As measured, LaCrO3 (R-3c) has a volume of 11.79 Å³/atom (diffraction). MACE-MPA-0 (machine-learned potential) gives LaCrO3 [R-3c] an atomic volume of 12.3 Å³ per atom.
DFT (PBEsol) predicts that trigonal Pb3ZnS2Se2 [No. 156] has an atomic volume of 30.4 Å³ per atom.
MACE-MPA-0+D3(BJ) (machine-learned potential) gives hexagonal Lu3CuGeS7 [No. 173] (10 GPa) an atomic volume of 17.0 Å³ per atom.
MACE-MPA-0 (machine-learned potential) predicts that tetragonal LaPdAs [No. 109] has an atomic volume of 23.1 Å³ per atom.
rev-vdW-DF2 gives monoclinic ordered W0.75Mo0.25SeTe [No. 8] ([100] axis strained uniaxially by +1%) an atomic volume of 23.5 Å³ per atom.
rev-vdW-DF2 gives monoclinic SnBiSbTe4 [No. 11] an atomic volume of 33.4 Å³ per atom.
DFT (r2SCAN) gives CrSeO6 [P4/mmm] an atomic volume of 11.5 Å³ per atom.
DFT (PBEsol) predicts that cubic NbPtCu4 [No. 216] ((001)-plane biaxial strain: +1.2%) has an atomic volume of 12.9 Å³ per atom.
hybrid DFT (HSE06) gives Pb2ZrO2Se2 [I4/mmm] (+3% uniaxial strain along [110]) an atomic volume of 20.7 Å³ per atom.
WC gives cubic Cs2CuRhF6 [No. 225] an atomic volume of 14.9 Å³ per atom.
DFT (PBEsol) predicts that Rh8Ge [I4/mmm] has an atomic volume of 13.6 Å³ per atom.
DFT (r2SCAN) predicts that trigonal strontium nitride (Sr3N2) [No. 164] has an atomic volume of 25.3 Å³ per atom.
SevenNet-0 (machine-learned potential) predicts that orthorhombic Rb2PdPtO4 [No. 38] ((100)-plane biaxial strain: +2.4%) has an atomic volume of 23.5 Å³ per atom.
As measured, PtTi (Pm-3m) has a volume of 16.26 Å³/atom (diffraction). DFT (PBEsol) predicts that tetragonal PtTi [No. 123] has an atomic volume of 15.0 Å³ per atom.
PET-OMat-S (machine-learned potential) predicts that hexagonal K2CeF6 [No. 189] has an atomic volume of 15.9 Å³ per atom.
Experiment gives unstrained PbO (P4/nmm) a volume of 19.83 Å³/atom (295 K, diffraction). r2SCAN+rVV10 predicts that tetragonal lead(II) oxide ([100] axis strained uniaxially by +2%) has an atomic volume of 19.8 Å³ per atom.
DFT (r2SCAN) predicts that tetragonal ordered W0.5Mo0.5Co [No. 123] has an atomic volume of 12.8 Å³ per atom.
DFT (r2SCAN) predicts that BaNbB4 [P6/mmm] has an atomic volume of 11.9 Å³ per atom.
DFT (r2SCAN) predicts that monoclinic Sr2LaWO6 [No. 12] ((001)-plane biaxial strain: +0.5%) has an atomic volume of 15.1 Å³ per atom.
As measured, unstrained Au3Mg (Cmcm) has a volume of 16.92 Å³/atom (diffraction). MACE-MPA-0 (machine-learned potential) gives Au3Mg [I4/mmm] (-1% uniaxial strain along [001]) an atomic volume of 17.8 Å³ per atom.
DFT (r2SCAN) predicts that triclinic ordered AgBS0.5Se1.5 [No. 1] (ordered, space group P1, 50% unlike pairs) has an atomic volume of 18.3 Å³ per atom.
PET-OMAD-S (machine-learned potential) gives RbKCu2C4 [P-4m2] (at 6 GPa) an atomic volume of 17.9 Å³ per atom.
DFT (r2SCAN) gives rhombohedral KMg2Zn2Bi3 [No. 166] an atomic volume of 30.1 Å³ per atom.
vdW-DF-C09 gives tetragonal BaMgTe2 [No. 123] an atomic volume of 35.8 Å³ per atom.
DFT (r2SCAN) predicts that tetragonal NiPdSi [No. 129] has an atomic volume of 13.8 Å³ per atom.
DFT (r2SCAN) predicts that orthorhombic ordered KTa0.5Nb0.5O3 [No. 44] has an atomic volume of 12.9 Å³ per atom.
hybrid DFT (HSE06) predicts that tetragonal RhPt5Cu4 [No. 123] has an atomic volume of 13.8 Å³ per atom.
PET-OMAD-S (machine-learned potential) gives tetragonal ordered Ba0.25Sr0.75ZrO3 [No. 111] an atomic volume of 13.9 Å³ per atom.
SevenNet-l3i5 (machine-learned potential) gives In2NBi [P4/nmm] an atomic volume of 22.7 Å³ per atom.
HISS gives orthorhombic molybdenum diphosphide (MoP2) [No. 36] (3 GPa) an atomic volume of 14.1 Å³ per atom.
DFT (r2SCAN) gives orthorhombic K4Au2PBi [No. 38] ([100] axis strained uniaxially by -2%) an atomic volume of 31.9 Å³ per atom.
When unstrained La3NbO7 (Pnma) is measured, the volume is 14.94 Å³/atom (diffraction). DFT (r2SCAN) predicts that orthorhombic La3NbO7 [No. 62] ((100)-plane biaxial strain: -1.2%) has an atomic volume of 14.9 Å³ per atom.